{"compound": "orthorhombic SrYNiGe3", "space_group": "Cmmm, no. 65", "method": "DFT-r2SCAN", "calculated band-gap energy [eV]": 0.0}
{"compound": "orthorhombic LiCrSnO4", "space_group": "Imma, no. 74", "method": "DFT-r2SCAN", "calculated band-gap energy [eV]": 2.4}
{"compound": "orthorhombic K2BiTaO6", "space_group": "Cmmm, no. 65", "method": "DFT-HSE06", "calculated band-gap energy [eV]": 0.7}
{"compound": "triclinic K11Cd2Sb5", "space_group": "P-1, no. 2", "method": "DFT-HSE06", "calculated band-gap energy [eV]": 1.2}
{"compound": "cubic LiUIr2", "space_group": "Fm-3m, no. 225", "method": "DFT-PBE", "calculated band-gap energy [eV]": 0.0}
{"compound": "monoclinic NbI3Br", "space_group": "C2, no. 5", "method": "DFT-HSE06", "calculated band-gap energy [eV]": 1.4}
{"compound": "rhombohedral Rb2LiAlF6", "space_group": "R-3m, no. 166", "method": "r2SCAN0", "calculated band-gap energy [eV]": 11.3}
{"compound": "monoclinic Sr2LuTa3O11", "space_group": "P21/m, no. 11", "method": "DFT-HSE06", "calculated band-gap energy [eV]": 5.5}
{"compound": "tetragonal RbHSe (rubidium hydroselenide)", "space_group": "P4/nmm, no. 129", "system": "start: HSE06", "method": "GW (G0W0 from HSE06)", "calculated band-gap energy [eV]": 4.9}
{"compound": "LiMgVO4", "space_group": "I-4", "method": "DFT-HSE06", "calculated band-gap energy [eV]": 5.4, "measured": "LiMgVO4 (Cmcm): band gap = 3.43 eV (powder, UV-Vis diffuse reflectance)"}
{"compound": "cubic Ti3As", "space_group": "Pm-3n, no. 223", "method": "DFT-PBE", "calculated band-gap energy [eV]": 0.0}
{"compound": "monoclinic Al3BO6", "space_group": "P21, no. 4", "method": "DFT-HSE06", "calculated band-gap energy [eV]": 7.7}
{"compound": "MgCl2", "space_group": "Fm-3m", "method": "DFT-HSE06", "calculated band-gap energy [eV]": 4.6, "measured": "MgCl2 (R-3m): band gap = 9.2 eV"}
{"compound": "4H-cadmium dibromide", "method": "DFT-HSE06", "calculated band-gap energy [eV]": 4.1, "measured": "CdBr2 (R-3m): band gap = 4.5 eV"}
{"compound": "Li2GaVO4", "space_group": "I-4m2", "method": "DFT-r2SCAN", "calculated band-gap energy [eV]": 0.0}
{"compound": "rhombohedral RbVF3", "space_group": "R-3m, no. 166", "method": "r2SCAN+U", "calculated band-gap energy [eV]": 2.8}